Computed values

compound & symmetry & system & functional & volume [Å³ per atom] & lab value \\
\hline
SrLa2O2F4 & I4/mmm & - & r²SCAN+SOC & 15 & - \\
In2SbP & P-4m2 & - & r2SCAN meta-GGA & 30 & - \\
Pb2SnSSe2 & P-3m1 & - & HSE06 hybrid DFT & 28 & - \\
WMoIrCo & Pmmm & +2.4% equibiaxial strain in (001) & PET-OMat-S (machine-learned potential) & 14 & - \\
Ta4Nb4CoRu & Cmmm & - & r2SCAN meta-GGA & 17 & - \\
Li2PbI4 & C2/m & - & GGA-PBEsol & 36 & - \\
Ta2NbWCu2 & Cmmm & - & optPBE-vdW & 16 & - \\
HfTiGe2O8 & I-4 & at a pressure of 8 GPa & r2SCAN meta-GGA & 10 & - \\
InGaSb2 & P3m1 & - & BLYP & 36 & - \\
NbIr & P4/mmm & -1.6% equibiaxial strain in (110) & HSE06 hybrid DFT & 15 & unstrained NbIr (P4/mmm): volume 15.68 Å³/atom (diffraction) \\
AlBiO3 & C2/m & - & GGA-PBEsol & 12 & - \\
Ba3La3AlGa2Si3 & C2 & - & GGA-PBEsol & 29 & - \\
Rb2KTlBr4 & P2/m & - & r²SCAN+SOC & 39 & - \\
FrPdO2 & Cmcm & - & r2SCAN meta-GGA & 25 & - \\
Ba3La & Pmm2 & - & mBEEF & 56 & - \\
macedonite (PbTiO3) & - & uniaxially strained by -2.4% along [100] & GGA-PBEsol & 13 & unstrained PbTiO3 (P4mm): volume 12.68 Å³/atom (298 K, diffraction) \\